First-principles data

With DFT-PBE, we obtain for MnFePtNi9 [P4mm] a net magnetization of 0.99 Bohr magnetons per atom.

With PET-OMat-S (machine-learned potential), we obtain for orthorhombic Mn₃Fe₂RuAs₃ [Amm2, no. 38] (uniaxial strain ε = +1.6% along [100]) an atomic volume of 13.6 A^3/atom.

With HSE06@PBE, we obtain for orthorhombic ordered Hf₀.₇₅Zr₀.₂₅O₂ [Amm2, no. 38] (ε = +1.6% along [100], all other strain components zero) a computed electronic band gap of 6.29 eV.

With rev-vdW-DF2, we obtain for CaCl2 [R-3m] a density ρ of 2.250 g/cm^3, an average nearest-neighbor distance of 2.747 angstrom, a lattice constant a of 4.106 angstrom, a c lattice constant of 16.83 angstrom and an average distance from the Ca site to its 6 nearest neighbors of 2.747 angstrom. Experiment gives CaCl2 (Pnnm) a density of 2.16 g/cm³ (298 K).

With DFT-PBEsol, we obtain for monoclinic ordered Sn₀.₅Si₀.₅O₂ [P2₁, no. 4] (uniaxial strain ε = +1.5% along [001]) an electron band mass of 0.60 mₑ.

Calculations on BiAlO3 [Imma] with DFT (r2SCAN) yield an atomic volume of 10.8 A^3/atom.

Calculations on orthorhombic Fe₂RhCo [Cmcm, no. 63] ((001) biaxial strain, ε∥ = +3%, ε⊥ = 0) with DFT-PBE yield a net magnetization of 2.18 Bohr magnetons per atom.

Calculations on tetragonal NaAgO [I4/mmm, no. 139] (I4̄m2 starting geometry) with DFT (r2SCAN) yield a density ρ of 4.790 g/cm^3, an average nearest-neighbor distance of 2.148 angstrom, a lattice constant a of 9.415 angstrom, a c lattice constant of 4.594 angstrom and a shortest Ag–X distance (X any atom) of 2.064 angstrom. Experimentally, NaAgO (I4/mmm) has a = 9.52, c = 4.617 Å (diffraction).

With DFT-PBE, we obtain for hexagonal Li₂Fe₃TeO₈ [P6₃mc, no. 186] (+2.25% biaxial strain parallel to (0001)) an atomic volume of 11.2 A^3/atom.

Calculations on TiSiO4 [Cmmm] (+2% uniaxial strain along [001]) with DFT-PBE (remark: doubtful) yield a mean high-frequency relative permittivity of 5.769.

With DFT-PBEsol, we obtain for orthorhombic ordered Sn₀.₇₅Si₀.₂₅S₂ [Pmmm, no. 47] a D(E) averaged from about 0.4 eV below to about 0.4 eV above EF of 0.182 states/eV per atom.

Calculations on MoCu [P4/nmm] with DFT (LDA) yield an atomic volume of 13.3 A^3/atom.

With DFT-PBEsol, we obtain for MnP-type nickel monosilicide [Pnma, no. 62] (-0.5% biaxial strain parallel to (001)) a D(E) averaged from about 0.2 eV below to about 0.2 eV above EF of 0.246 states/eV per atom, an E(ε) − E(0) of 0.667 meV/atom and a mean in-plane stress σ∥ (positive = tensile) of -1.717 GPa.

Calculations on trigonal MgZn₂O₃ [P3m1, no. 156] with DFT (r2SCAN) yield a lattice constant a of 3.253 angstrom, a c lattice constant of 15.52 angstrom, a density ρ of 4.742 g/cm^3 and an average nearest-neighbor distance of 1.972 angstrom.

Calculations on Mn2Cr3O8 [P63mc] with PBE+U yield a ΔHf of -2.11 eV per atom.

Calculations on monoclinic W₂MoS₃Se₃ [Cm, no. 8] with GLLB-SC yield a computed minimum direct band gap of 1.871 eV.